revTPSS predicts that iron monoaluminide in P2₁3, #198 has a ΔE_f of -0.2 eV per atom. When FeAl (Pm-3m) is measured, the formation enthalpy is -50 kJ/mol (thermochemical measurement).
the Bethe-Salpeter equation (on r2SCAN's bands) gives Li₃O₄N in P6₃/mmc, #194 a Bethe-Salpeter binding energy E_b of the first singlet exciton of 0.938 eV, a first bright exciton energy above S_1 of 489 meV, an offset above S_1 of the lowest singlet exciton that is not optically dark of 489 meV, a total oscillator strength of the first bright excitonic transition of 0.12 per nm³, a lowest bright exciton oscillator strength for optimally polarised light of 0.2 per nm³ and an energy of the lowest singlet exciton relative to the lowest triplet of 26.9 meV.
HSE06 hybrid DFT gives cesium lithium hafnium oxide (Cs₃LiHfO₄) in P2₁/m, #11 a magnetic moment of 0.0 μ_B/atom.
r2SCAN+rVV10 predicts that tantalum nitride (Ta₃N₄) in I-4m2, #119 has a ΔE_f of -1.3 eV per atom.
r2SCAN+U gives TiV5O8 in Cm a ΔE_f of -2.5 eV per atom.
r2SCAN meta-GGA gives intermetallic NaHg₈ in I4/mmm, #139 a shear elastic modulus of 4 GPa and an elastic modulus (E) of 12 GPa.
HSE06 hybrid DFT gives InSiPS in R3m a minimum vertical separation between the two lowest conduction bands near the CBM (HSE06, up to 5 eV) of 0.73 eV and a HSE06-calculated limited DOS effective mass of electrons of 1.26 mₑ.
r2SCAN meta-GGA predicts that Ca₃SbBO₃ (10-12) in P6₃/mmc, #194 has a surface energy per unit area of 1.0 J/m2.
r2SCAN+U predicts that TlCuO in P41 has a theoretical density of 7.85 g/cm^3.
PBEsol, from the optical spectrum predicts that strontium niobium oxide (Sr₂NbO₄) in I4/mmm, #139 (wavelength: 633, thickness: 10) has a conduction-electron plasma energy of 3.09 eV.
strained cells' levels (r2SCAN, without spin-orbit coupling) predicts that zinc-blende beryllium polonide in F-43m, #216 (temperature: 600, bands: hse06, carriers: electrons, doping: 19) has a conduction-band deformation potential of 2.2 eV.
r2SCAN meta-GGA gives Ti2SnO6 in P-31m a theoretical density of 5.33 g/cm^3, an energy above the convex hull of competing phases of 45 meV per atom and an atomisation energy per atom of 6.09 eV per atom.
r2SCAN with the gap of HSE06, with independent particles predicts that AlY₂TeSeBr₃Cl₂ in Pcc2, #27 has an imaginary part of the film's refractive index at 193 nm of 1.18 and a thin-film refractive index (n) at λ = 193 nm of 2.17.
HSE06 hybrid DFT gives lithium palladium carbide (Li₂PdC₆) in R-3m, #166 (remark: without LO-TO splitting) a top zone-centre optical mode of 2142 cm^-1.
r2SCAN meta-GGA gives intermetallic ZrCoIn in P-62m, #189 a ΔE_f of -0.3 eV per atom.
r2SCAN meta-GGA predicts that strontium rhodium boride (SrRh₃B₂) in P6/mmm, #191 has a ΔE_f of -0.6 eV per atom.
r2SCAN meta-GGA gives intermetallic ZrMn₂Fe₃ in R3m, #160 a theoretical density of 7.27 g/cm^3, an energy above the convex hull of competing phases of 70 meV per atom, an atomisation energy per atom of 4.40 eV per atom and a N(E_F) of 0.54 per eV per atom.
r2SCAN+rVV10 gives intermetallic BaPt₃Zn₂ (201) in Cmmm, #65 a WF of 3.7 eV.
Boltzmann equation in PET-OMat, on a structure that the potential relaxed and DFT didn't gives potassium nickel oxide (KNi₂O₄) in P2₁/m, #11 (temperature: 300) a mean lattice thermal conductivity κ_L at room temperature (BTE, machine learning potential) of 6.95 W/m·K, a MLIP-BTE lattice thermal conductivity κ_L in the best-conducting direction at room temperature of 10.89 W/m·K, a smallest eigenvalue of κ_lat (ML potential, phonon BTE, T = 300 K) of 2.05 W/m·K, an anisotropy factor κ_lat(max)/κ_lat(min) at room temperature from the BTE with MLIP force constants of 5.30, an average isotopically pure lattice thermal conductivity at room temperature (BTE, machine-learning potential) of 7.12 W/m·K and a MLIP-BTE average phonon linewidth normalized by frequency at room temperature of 2.09 %.
r2SCAN meta-GGA gives silver gallium aluminum selenide (Ag₂GaAlSe₄) in I-4, #82 a computed smallest direct gap of 1.30 eV.
TASK gives ZnBe3Te4 in Pmn21 a computed smallest vertical gap minus fundamental gap at the TASK level of 0.32 eV.
r2SCAN+rVV10 predicts that TiZr₂S₃Cl₃ in P2/c, #13 has a ΔE_f of -1.9 eV per atom.
r2SCAN meta-GGA predicts that nickel palladium silicide (NiPdSi₂) in Pmc2₁, #26 has an intermediate principal plasma energy normalized to the largest of 0.86, a flat-surface absorptance averaged over the solar spectrum of 45 %, a daylight transmittance at a film thickness of 200 nm of 0.00 %, a quasi-static Q_LSPR (−ε_1/ε_2) at 555 nm of 0.00, a R at 555 nm of 49 % and a reflectance contrast between polarisations at 555 nm of 8 points.
scattering in proportion to the density of states in r2SCAN with spin-orbit coupling predicts that CdCu₂SiS₄ in I-42m, #121 (temperature: 600, doping: 21) has a Seebeck coefficient at 600 K and a hole concentration of 10²¹ cm⁻³ with a scattering rate proportional to the density of states of 97 μV K⁻¹.
DFT (PBEsol) predicts that tantalum gallium carbide (Ta₄GaC₄) in I4/m, #87 has a shear elastic modulus of 59 GPa and an elastic modulus (E) of 162 GPa.
r2SCAN meta-GGA gives calcium lutetium sulfide (Ca₂LuS₃) in P-3m1, #164 a reflectance contrast between polarisations at 633 nm of 24 points, an average interband ε_2 from 800 to 2500 nm of 6.7, a ⟨σ_abs⟩/V over the 700–1350 nm band for a small sphere in H₂O of 32.5 μm² per μm³ and a ⟨σ_abs⟩/V over the 400–700 nm band for a small sphere in H₂O of 9.0 μm² per μm³.
r2SCAN meta-GGA gives Cs₂ScH₂P₂O₆Cl in P-3m1, #164 a bulk modulus of 26 GPa.
HSE06 hybrid DFT predicts that Al2Ge3As4 in P-3m1 has a computed band-gap energy of 0.0 eV.
r2SCAN+U gives copper tantalum oxide (Cu₃Ta₇O₁₉) in P6₃/mcm, #193 a magnetic moment of 0.0 μ_B/atom.
r2SCAN meta-GGA predicts that lithium palladium hydride (Li₂Pd₂H₃) in P4/mmm, #123 has a mean atomic volume of 9 Å3/atom.
r2SCAN+rVV10 predicts that zinc-blende GeSi in F-43m, #216 has a theoretical density of 3.95 g/cm^3, an energy above the convex hull of competing phases of 14 meV per atom and an atomisation energy per atom of 4.43 eV per atom.
r2SCAN+rVV10 gives Mo₄Te₅Se₃ in Pm, #6 a mean atomic volume of 24 Å3/atom.